Simulation summary

* MoWO₆ (Pm), -1.2% uniaxial strain along [010]: GLLB-SC calculated smallest valence-to-conduction band gap at the same k-point 3.881 eV
* BiAsSe2Te, sheet: DFT-PBEsol calculated smallest valence-to-conduction band gap at the same k-point 0.901 eV
* GeZr₂O₆ (C2): HSE06@PBE calculated smallest valence-to-conduction band gap at the same k-point 6.274 eV
* ZnHgCdS₃ (P3m1): PBE0@PBE calculated smallest valence-to-conduction band gap at the same k-point 2.079 eV
* MoWS₄, ultrathin sheet, +4% biaxial strain in its plane: HSE06@PBE calculated smallest valence-to-conduction band gap at the same k-point 1.847 eV
* 2H-WSe2 (P63/mmc): DFT-HSE06 calculated smallest valence-to-conduction band gap at the same k-point 1.872 eV; vs measured: smallest direct gap 1.78 eV (2H, single crystal, 117 K, A exciton series limit, n = 2 to 5, thickness above 200 nm, exciton absorption series)
* rock salt silver chloride (Fm3̄m), +3% biaxial strain in the (110) plane, other dimensions held: GFN1-xTB (tight binding) calculated smallest valence-to-conduction band gap at the same k-point 3.023 eV; vs measured: unstrained AgCl (Fm-3m): smallest direct gap 5.1 eV (roughly, at an unstated temperature, from the absorption edge)
* cadmium metastannate (CdSnO₃) (R32), +2.25% uniaxial strain along [1-100], other dimensions held: HSE06@PBE calculated smallest valence-to-conduction band gap at the same k-point 2.014 eV; vs measured: unstrained CdSnO3 (Pnma): band gap 3.0 eV (powder)
* AlGaIn₂O₆ (P6̄m2), +1.2% biaxial strain in the (0001) plane: PBE0@PBE calculated smallest valence-to-conduction band gap at the same k-point 4.387 eV
* Ba2CaWO6 (I4/m), -4.5% biaxial strain in the (110) plane: HSE06@PBE calculated smallest valence-to-conduction band gap at the same k-point 4.858 eV; vs measured: unstrained Ba2CaWO6 (I4/m): band gap 3.6 eV (powder, diffuse reflectance)
* Ca₃PAs (Pmm2): DFT-PBEsol calculated smallest valence-to-conduction band gap at the same k-point 1.382 eV
* BiAlCa₂O₆ (Fm3̄m), on the lattice of Sr2AlBiO6: DFT-r2SCAN calculated smallest valence-to-conduction band gap at the same k-point 0.818 eV
* zirconia (ZrO₂) (P4₂/nmc), -1.2% uniaxial strain along [001]: HSE06@PBE calculated smallest valence-to-conduction band gap at the same k-point 6.076 eV; vs measured: ZrO2 (tetragonal, P42/nmc): smallest direct gap 5.87 eV (film, nanostructure, 5 nm layers in Al2O3 nanolaminate, Al2O3 absorption subtracted, optical transmission and reflection)
* gallium arsenide (GaAs) (F4̄3m), on the lattice of GaP: B3PW91 calculated smallest valence-to-conduction band gap at the same k-point 2.246 eV; vs measured: unstrained GaAs (zincblende, F-43m): band gap 1.42 eV (298 K)
* ZnN₂H₄Te (P2₁): DFT (LDA) calculated smallest valence-to-conduction band gap at the same k-point 2.118 eV
* GeTiO₄ (Pmn2₁): DFT (LDA) calculated smallest valence-to-conduction band gap at the same k-point 1.604 eV
* WSSe (P3m1), +2.4% biaxial strain in the (0001) plane, other dimensions held: HSE06@PBE calculated smallest valence-to-conduction band gap at the same k-point 1.428 eV; vs measured: WSSe (alloy, P63/mmc): optical gap 1.77 eV (1 layer, micro-photoluminescence peak)
* Ag2ZnSiSe4 (I-4), +2% uniaxial strain along [100]: PBEsol+D3(BJ) calculated smallest valence-to-conduction band gap at the same k-point 0.658 eV
* GaBN2 (P3m1): GW (G0W0 from PBE) calculated smallest valence-to-conduction band gap at the same k-point 2.182 eV
* YC3O6H3 (R3m): DFT-PBEsol calculated smallest valence-to-conduction band gap at the same k-point 3.802 eV
* SbPbAsO₆ (P312): optB86b-vdW calculated smallest valence-to-conduction band gap at the same k-point 2.394 eV
* SrCaHf2O6 (I-42m), on the lattice of SrCaTi2O6: DFT-PBEsol calculated smallest valence-to-conduction band gap at the same k-point 4.408 eV
* titanium dioxide-II (Pbcn), +1% uniaxial strain along [001]: vdW-DF-C09 calculated smallest valence-to-conduction band gap at the same k-point 2.629 eV; vs measured: unstrained TiO2 (anatase, I41/amd): smallest direct gap 3.5 eV
* Mo₂W₂S₅Se₃ (Pm), -1.2% uniaxial strain along [100]: PBE+D3(BJ) calculated smallest valence-to-conduction band gap at the same k-point 1.223 eV
* chloromagnesite (magnesium chloride), +1.2% biaxial strain in the (0001) plane: GW (G0W0 from PBE) calculated smallest valence-to-conduction band gap at the same k-point 7.963 eV; vs measured: unstrained MgCl2 (R-3m): band gap 9.2 eV
* BaKF₃ (Pm3̄m): PBEsol+D3(BJ) calculated smallest valence-to-conduction band gap at the same k-point 4.387 eV
* PbSiC₂ (P4̄m2), on the lattice of SnSiC2: DFT-HSE06 calculated smallest valence-to-conduction band gap at the same k-point 2.290 eV
* Cs₂Ge₂Br₃I₃ (Pmmm), at 1.5 GPa: DFT-PBE calculated smallest valence-to-conduction band gap at the same k-point 0.288 eV
* SnCl4 (P2/c): r²SCAN+D3(BJ) calculated smallest valence-to-conduction band gap at the same k-point 2.924 eV
* Pb2ZrSnO6 (P4/mmm): r²SCANh calculated smallest valence-to-conduction band gap at the same k-point 3.578 eV
* tetragonal tungsten trioxide (P4/nmm): BLYP calculated smallest valence-to-conduction band gap at the same k-point 0.435 eV; vs measured: WO3 (P21/c): smallest direct gap 3.5 eV (direct optical gap, photoelectrochemical)
* Be₄TeO₇ (F4̄3m): SCAN calculated smallest valence-to-conduction band gap at the same k-point 2.056 eV